Calculated properties

Ga5InN6 in Cm, #8, +2% biaxial strain in the (001) plane by PBE => maximum distance from N to its first-shell neighbors 2.166 Å, strain along the (001) plane normal -1.472 %
In6AlP5As2 in R3m by PBEsol => harmonic mean of the directional hole effective masses 0.105 mₑ
γ-Si3N4 by HSE06@PBE => calculated energy band gap 4.67 eV; vs expt.: band gap 4.8 eV (c (cubic))
ScAlN2 in P3m1, at 4 GPa by PBE (remark: without LO-TO splitting) => highest-frequency Γ mode without LO–TO splitting 673 cm-1
SiO2 in C2, #5, +1.5% biaxial strain in the (001) plane by non-SCC DFTB (tight binding) => cell volume per atom 16.5 Å3/atom; vs expt.: unstrained SiO2 (P3121): volume 12.58 Å³/atom (diffraction)
RbGaCrO4 in Imm2 by PBE+U => E_f -2.09 eV per atom
14H-SiC, +1.5% biaxial strain in the (10-10) plane, other dimensions held by EDIP (force field) => ΔE vs. the undeformed cell 8.052 meV atom⁻¹, mean in-plane normal stress in the tension-positive convention 8.148 GPa
AlFe2Mn in R-3m, #166, -1% biaxial strain in the (11-20) plane by SevenNet-l3i5+D3(BJ) (machine-learned potential) => ΔE vs. the undeformed cell 2.702 meV atom⁻¹, mean in-plane normal stress in the tension-positive convention -3.944 GPa
Ir2CoRuSi8 in P2/m, #10, -1.5% uniaxial strain along [010] by PBE => lattice constant a 7.048 Å, lattice parameter b 3.826 Å, c lattice constant 7.067 Å, ρ 7.202 g/cc, average nearest-neighbor distance 2.368 Å, distance from ruthenium to the closest atom in its first coordination shell 2.414 Å
WSi2C3 in P3m1, #156 by PBEsol => cell volume per atom 11.1 Å3/atom
Ga2ZnSe4 in Ama2, #40, +1% biaxial strain in the (001) plane, other dimensions held by HSE06@PBE => calculated energy band gap 1.67 eV; vs expt.: unstrained Ga2ZnSe4 (defective stannite, I-42m): band gap 2.44 eV (single crystal, 0 K, temperature-dependent optical absorption)
cubic perovskite HfCaO3, at 3 GPa by PBE => calculated energy band gap 3.68 eV
Zr3HfO8 in C222, #21, +2.25% biaxial strain in the (001) plane by PBE => ΔE vs. the undeformed cell 7.735 meV atom⁻¹, mean in-plane normal stress in the tension-positive convention 3.805 GPa
ZnRuP2 in R3m, +0.8% biaxial strain in the (0001) plane by PBEsol => strain along the (0001) plane normal -0.828 %
SnPb2Se3 in P-3m1, #164 by RPBE => Voigt–Reuss–Hill shear modulus 26.47 GPa, Hill-averaged Young's modulus 66.16 GPa, single-crystal elastic constant C11 78.16 GPa, single-crystal elastic constant C12 23.11 GPa, single-crystal elastic constant C13 31.55 GPa
MgZnO2 in Pm, +1% biaxial strain in the (001) plane, other dimensions held by rigid-ion Morse (force field) => ΔE vs. the undeformed cell 2.416 meV atom⁻¹, mean in-plane normal stress in the tension-positive convention 4.083 GPa